{"compound": "Ge2 O8 Si1 Zr1", "space_group": "No. 47", "method": "DFT-PBEsol", "formation enthalpy [eV/atom]": -2.30}
{"compound": "S4 Se4 Sn2 W1 Zr1", "space_group": "No. 12", "system": "+0.75% biaxial strain parallel to (100)", "method": "DFT (LDA)", "strain-induced change in total energy [meV/atom]": 0.530, "average of the two in-plane principal stresses (tension taken as positive) [GPa]": 0.486}
{"compound": "AuAlSSe", "space_group": "R3m", "method": "PBE+D4", "density of states N(E) averaged over approximately EF ± 0.2 eV [states/eV per atom]": 0.129}
{"compound": "Ta4NbC5", "space_group": "I4/mmm", "method": "DFT (LDA)", "remark": "doubtful: it includes the strain energy of another functional's geometry", "formation enthalpy [eV/atom]": -0.66}
{"compound": "Ag3 Na3 Se4 Tl2", "space_group": "No. 8", "method": "MACE-MPA-0 (machine-learned potential)", "volume [Å3/atom]": 28.6}
{"compound": "Mn1 O4 Zn3", "space_group": "No. 221", "method": "rigid-ion Morse (force field)", "volume [Å3/atom]": 9.5}
{"compound": "hexagonal CdSe", "system": "uniaxially strained by +3% along [0001], zero transverse strain", "method": "PBE+D3", "lowest zone-center optical phonon frequency (negative if imaginary) [1/cm]": 29.37}
{"compound": "Ba-I", "method": "PET-MAD-S 1.6 (machine-learned potential)", "polycrystalline shear modulus in the Voigt-Reuss-Hill approximation [GPa]": 6.53, "isotropic Young's modulus in the Voigt–Reuss–Hill (VRH) scheme [GPa]": 15.68, "elastic stiffness c11 [GPa]": 14.10, "elastic stiffness c12 [GPa]": 6.02, "elastic stiffness c44 [GPa]": 9.02, "Poisson's ratio (Voigt–Reuss–Hill average)": 0.200, "experimental value": "shear modulus 5 GPa, Young's modulus 12.65 GPa (bcc), C11 12.6 GPa (single crystal), C12 8 GPa (single crystal), C44 9.5 GPa (300 K, inelastic neutron scattering), Poisson's ratio 0.28 (bcc, polycrystal, derived from measured elastic moduli)"}
{"compound": "In1 Li1 O1", "space_group": "No. 123", "system": "+1.6% biaxial strain parallel to (110)", "method": "DFT (LDA)", "lattice constant a [angstrom]": 2.930, "c [angstrom]": 4.494, "D_calc [g cm⁻³]": 5.932, "average nearest-neighbor distance [angstrom]": 2.108, "shortest center-to-vertex distance in the Li coordination polyhedron [angstrom]": 2.038, "maximum distance from Li to its first-shell neighbors [angstrom]": 2.106}
{"compound": "BeF2", "space_group": "P6222", "method": "DFT-PBEsol", "calculated band gap Eg [eV]": 8.12}
{"compound": "Ag3 Co3 Sn2", "space_group": "No. 160", "system": "ferromagnetically ordered", "method": "TPSS", "net spin moment [μB per atom]": 0.35}
{"compound": "ordered Zr0.25Ti0.75N", "space_group": "No. 12", "method": "DFT-PBEsol", "formation enthalpy [eV/atom]": -1.89}